Calculated properties

Calculations on potassium vanadium hydride (KVH3) in Pm-3m, #221 with PET-OMat-S (machine-learned potential) yield a formation enthalpy of 0.0 eV atom⁻¹. Calculations on Mo1 S2 Se2 Ta1 in P3m1, #156 with PBE+D3(BJ) yield a total DOS at the Fermi energy of 0.494 states/eV per atom. With MACE-MPA-0 (machine-learned potential), we obtain for niobium aluminum boride (NbAlB4) in Pmmm, #47 a K0 of 282 GPa. Calculations on the Rh-Ni-Cu-Al compound RhNiCuAl3 in Amm2, #38 with DFT-r2SCAN yield a formation enthalpy of -0.7 eV atom⁻¹. Calculations on barium iron niobium oxide (Ba2FeNbO6) in P4/mmm, #123 with DFT-PBE yield a mean density of states in a window of roughly ±0.2 eV centred on EF of 0.242 states/eV per atom, a spin polarisation near the Fermi level of -52.02 % and a max. atomic spin moment ms of 3.566 μB. Calculations on Cd3Se2Te in P3m1 (+3% biaxial strain in the (0001) plane) with DFT-r2SCAN yield a lattice strain Δd/d0 of the (0001) planes of -2.507 %. Calculations on hafnium zirconium tin oxide (HfZr2SnO8) in I-4, #82 with DFT (LDA) (remark: doubtful: it includes the strain energy of another functional's geometry) yield a formation enthalpy of -3.4 eV atom⁻¹. Calculations on marcasite-type FeP2 in Pnnm, #58 with MACE-MPA-0 (machine-learned potential) (remark: without LO-TO splitting) yield a highest Γ-point phonon frequency of 414 cm⁻¹. With SCAN, we obtain for Ag1 Li1 Nb1 O6 Ta1 in R3, #146 (remark: doubtful) a direction-averaged hole mass mh (harmonic mean) of 1.942 m_e. With DFT (LDA), we obtain for cadmium manganese sulfide (CdMnS2) in Cm, #8 (uniaxial [100] strain of +1.2%) a net magnetic moment μ of 0.0 μ_B/atom. With GFN1-xTB (tight binding), we obtain for In4AlP3As2 in R3m a volume of 26 Å3/atom. With DFT (LDA), we obtain for nickel aluminum arsenide (Ni2AlAs) in Pmn2_1, #31 (biaxial ε∥ = +0.8%, (001) plane) a mean density of states in a window of roughly ±0.2 eV centred on EF of 0.284 states/eV per atom, a strain energy of 1.216 meV atom⁻¹ and an average in-plane stress (σxx + σyy)/2 (tensile > 0) of 1.842 GPa. With HSE06@PBE, we obtain for Cs2LiInCl6 in P4/mmm (+1.6% biaxial strain in the (001) plane) a calculated direct band gap of 2.572 eV. With DFT-PBEsol, we obtain for O10 P2 Sb1 Ta1 in P4mm, #99 a volume of 15 Å3/atom. With DFT (LDA), we obtain for ordered W0.5Mo0.5S1.5Te0.5 in P2_1/m, #11 a calculated direct band gap of 1.194 eV. With DFT (LDA), we obtain for bismuth indium oxide (BiIn3O6) in R3, #146 a K0 of 153 GPa. Calculations on lithium manganese oxide (LiMnO2) in Pmmn, #59 (+1.5% (010) biaxial strain, out-of-plane dimension fixed) with DFT-r2SCAN yield a net magnetic moment μ of 0.0 μ_B/atom. With PET-MAD-S 1.6 (machine-learned potential), we obtain for alpha-quartz SiO2 in P3221 (-3% biaxial strain in the (0001) plane) a lowest q = 0 optical phonon frequency ν_opt (minus sign if imaginary) of 137.2 cm⁻¹. Calculations on ordered Hf0.25Zr0.5Ti0.25O2 in Pm, #6 (uniaxial [001] strain of -1%) with DFT (LDA) yield a direction-averaged hole mass mh (harmonic mean) of 2.342 m_e, a strain energy of 0.241 meV atom⁻¹ and a uniaxial stress (+ tensile, − compressive) of -0.392 GPa. With DFT-PBEsol, we obtain for Ti3MoCN in Imm2 (+3% uniaxial strain along [010]) a mean density of states in a window of roughly ±0.2 eV centred on EF of 0.448 states/eV per atom, a strain energy of 11.20 meV atom⁻¹ and a uniaxial stress (+ tensile, − compressive) of 9.493 GPa. Calculations on scandium bismuth aluminum oxide (ScBiAl2O6) in R32, #155 with DFT-PBEsol yield a me* of 0.47 m_e. In experiments on Mo1 S1 Se1 (P3m1), the optical gap is 1.68 eV (film, 1 layer, photoluminescence). Calculations on Mo1 S1 Se1 in P-6m2, #187 (-2.4% (0001) biaxial strain, out-of-plane dimension fixed) with DFT (LDA) yield a calculated bandgap energy of 0.7 eV. Calculations on calcium cadmium arsenide (CaCd2As2) in P-3m1, #164 (biaxial ε∥ = +1.5%, (0001) plane) with MACE-MPA-0 (machine-learned potential) yield a lowest q = 0 optical phonon frequency ν_opt (minus sign if imaginary) of 59.58 cm⁻¹. Experiment gives Ga0.5Al1.5O3 (alloy, R-3c) a band gap of 7.88 eV (film, XPS energy-loss onset). With GW (G0W0@PBE), we obtain for ordered Ga0.5Al1.5O3 in R3, #146 (uniaxial [0001] strain of +3%) a calculated direct band gap of 7.112 eV. With HSE06@PBE, we obtain for lithium zirconium tungsten oxide (Li2ZrWO6) in R3, #146 (biaxial ε∥ = -1%, (0001) plane) a calculated direct band gap of 5.125 eV. With PBE+D3(BJ), we obtain for Mo2S3Se in Pmm2 (remark: doubtful) a me* of 0.74 m_e. With DFT-PBEsol, we obtain for hafnium titanium nitride (HfTiN) in Cmmm, #65 (uniaxial [100] strain of -1%) a volume of 13 Å3/atom. With HSE06+D3(BJ), we obtain for As1 Ga1 In2 P2 in P3m1, #156 a calculated direct band gap of 1.248 eV. Calculations on ordered Cd2NiSe1.5Te1.5 in Pm, #6 with DFT-PBE yield a mean distance between the nickel site and the 4 closest atoms of 2.521 Å. Calculations on ordered Mg0.5Zn0.5O in P3m1, #156 with DFT-PBEsol yield a formation enthalpy of -2.1 eV atom⁻¹. With DFT-PBE, we obtain for Mg3ZnO4 in Cmmm (-1.2% biaxial strain in the (001) plane) (remark: without LO-TO splitting) a highest Γ-point phonon frequency of 555 cm⁻¹. With HSE06@PBE, we obtain for ordered CdS0.5Se0.5 in P3m1, #156 a calculated direct band gap of 1.507 eV.